Simulation summary

[r2SCAN meta-GGA] CaLa2HfO6 [R3] (remark: signs depend on the cell's orientation): nonlinear optical coefficient d31 = 1.19 pm/V, nonlinear optical coefficient d22 = 0.75 pm/V, nonlinear optical coefficient d11 = 0.72 pm/V, nonlinear optical coefficient d33 = -0.59 pm/V
[HSE06 hybrid DFT] BN [P63/mmc, no. 194]: high-frequency relative permittivity = 3.54, refractive index = 1.88, birefringence magnitude = 0.529, below-gap reflectance = 0.094, α_el = 2.07 Å³ per formula unit [measured: electronic permittivity = 4.95 (hexagonal, along a), refractive index = 1.952 (3-coordinated, at 589 nm, mean over crystal directions), size of the birefringence = 0.9 (hexagonal layered (hBN), single crystal, at 250 nm, optically negative, imaging spectroscopic ellipsometry)]
[r²SCAN+rVV10] Sr2SiTe2S2 [P21/m, no. 11], at 600 K: cubic anharmonicity of the forces at classical thermal amplitudes as a percentage of the harmonic term = 26, percentage share of four-phonon interactions in the scattering of heat-conducting phonons = 19, percentage contribution of tunneling to thermal conductivity = 25
[r2SCAN meta-GGA] Ca3Rh(CN)3 [P63/m], at 300 K: wavenumber below which vibrational modes carry 50% of the heat current = 50 cm-1, wavenumber below which vibrational modes carry 90% of the heat current = 160 cm-1
[r2SCAN meta-GGA] Cd2OS [I-42d, no. 122]: vibrational contribution to the free energy at 50 K = 39 meV/atom, vibrational contribution to the free energy at 100 K = 34 meV/atom, vibrational contribution to the free energy at 200 K = 14 meV/atom, vibrational contribution to the free energy at 298 K = -15 meV/atom, vibrational contribution to the free energy at 600 K = -146 meV/atom, vibrational contribution to the free energy at 1000 K = -378 meV/atom
[r²SCAN + spin-orbit coupling] As2Te5 [C2/m, no. 12] (remark: The undoped crystal's own electrons and holes change the coefficient by 10 μV/K or more up to 10²⁰ per cm³ at 300 K, up to 10²⁰ at 600 K and up to 10²¹ at 900 K, and the second set's often at heavier doping and lower temperature too. Those values, of which some even have their sign reversed, hang on the overlap, and on giving electrons and holes the same relaxation time. r2SCAN can close a real gap. HSE06 gives these bands no gap): thermopower S (undoped, best-conducting direction, 300 K) = 23 uV/K, thermopower S (undoped, best-conducting direction, 600 K) = -27 uV/K, thermopower S (undoped, best-conducting direction, 900 K) = -54 uV/K, Seebeck coefficient α without doping (second most conductive axis, T = 300 K) = 3 uV/K, Seebeck coefficient α without doping (second most conductive axis, T = 600 K) = 13 uV/K, Seebeck coefficient α without doping (second most conductive axis, T = 900 K) = -9 uV/K
[r²SCAN+U] CaVSi4O11 [Pna21]: heat of formation = -3.0 eV per atom
[r²SCAN+rVV10] KAuS [Cmcm, no. 63], at 300 K: phonon thermal conductivity along the a axis = 2.1 W/(m·K), κ_ph ∥ b = 1.0 W/(m·K), κ_L,c = 1.2 W/(m·K)
[r²SCAN + spin-orbit coupling] KAlAs2O7 [P-1, no. 2], valence-band holes (remark: The holes are so heavy that they may hop rather than move in bands, which the calculation assumes): maximum PF/τ at 300 K = 7.6 ×10¹⁰ W/(m K² s), maximum PF/τ at 600 K = 9.1 ×10¹⁰ W/(m K² s), maximum PF/τ at 900 K = 9.4 ×10¹⁰ W/(m K² s)
[r²SCAN + spin-orbit coupling] TlHoS2 [R-3m], holes: S (600 K, doping 1e+18 cm⁻³) = 468 uV/K, S (600 K, doping 1e+19 cm⁻³) = 274 uV/K, S (600 K, doping 1e+20 cm⁻³) = 110 uV/K
[r2SCAN meta-GGA] Ba2SrRuO6 [I4/m, no. 87]: vibrational contribution to the free energy at 50 K = 50 meV/atom, vibrational contribution to the free energy at 100 K = 46 meV/atom, vibrational contribution to the free energy at 200 K = 31 meV/atom, vibrational contribution to the free energy at 298 K = 7 meV/atom, vibrational contribution to the free energy at 600 K = -107 meV/atom, vibrational contribution to the free energy at 1000 K = -314 meV/atom
[r2SCAN meta-GGA] RbEr(SeO3)Cl2 [P21/c, no. 14]: mean on-site interatomic force constant (IFC) for Rb = 23 N/m, mean on-site interatomic force constant (IFC) for Er = 220 N/m, mean on-site interatomic force constant (IFC) for Se = 565 N/m, mean on-site interatomic force constant (IFC) for Cl = 50 N/m, mean on-site interatomic force constant (IFC) for O = 245 N/m